CsFeBr$_4$ (cesium iron bromide) [No. 123] | r2SCAN | maximum site-projected spin moment 3.789 μ_B
Sr$_3$Ni$_6$P$_2$As$_4$ [No. 71] | PBE | maximum site-projected spin moment 0.000 μ_B
ScBi$_2$FeO$_6$ (scandium bismuth iron oxide) [No. 146], -1% biaxial strain in the (0001) plane | HSE06 | maximum site-projected spin moment 4.201 μ_B
H$_4$NiO$_2$BrCl [No. 8] | PBE+U | maximum site-projected spin moment 1.766 μ_B
Mn2SeTe [P3m1] | LAK (remark: not the ground state) | maximum site-projected spin moment 4.528 μ_B
HfTi$_2$VO$_8$ (hafnium titanium vanadium oxide) [No. 8], -1.5% biaxial strain in the (001) plane | PBE+U | maximum site-projected spin moment 1.018 μ_B
Y$_2$Mn$_2$S$_7$ (yttrium manganese sulfide) [No. 227], spins ferromagnetic | PBEsol | maximum site-projected spin moment 2.849 μ_B
BFN [No. 123], started as Amm2 | HSE06 | maximum site-projected spin moment 4.236 μ_B
Eu$_3$Au$_3$Sb$_4$ (europium gold antimonide) [No. 220] | PBE+U | maximum site-projected spin moment 6.720 μ_B
Rb$_2$Fe$_2$O$_3$F$_2$ [No. 12] | r2SCAN | maximum site-projected spin moment 3.930 μ_B
HgCr$_2$Al$_2$O$_7$ (mercury chromium aluminum oxide) [No. 15] | r2SCAN | maximum site-projected spin moment 2.860 μ_B
antifluorite K2ReCl6 [Fm-3m] | HSE06@PBE (remark: not the ground state) | maximum site-projected spin moment 2.203 μ_B [lab value: ordered moment 2.7 μB (for Re, neutron diffraction)]
LiCoF$_4$ (lithium cobalt fluoride) [No. 14], +1% uniaxial strain along [100] | PBE (remark: not the ground state) | maximum site-projected spin moment 3.115 μ_B | strain energy 0.069 meV per atom | longitudinal stress in uniaxial tension (+) or compression (−) 0.531 GPa [lab value: LiCoF4 (P21/c): ordered moment 3.62 μB (for Co, at 2 K, by neutron diffraction, on a powder)]
chromium thiophosphate, nanosheet | PBEsol | maximum site-projected spin moment 2.607 μ_B
Li$_5$Cr$_2$Fe$_5$O$_{12}$ (lithium chromium iron oxide) [No. 5] | PBE+U | maximum site-projected spin moment 4.280 μ_B
Na$_2$CrGeO$_5$ [No. 18] | r2SCAN | maximum site-projected spin moment 2.010 μ_B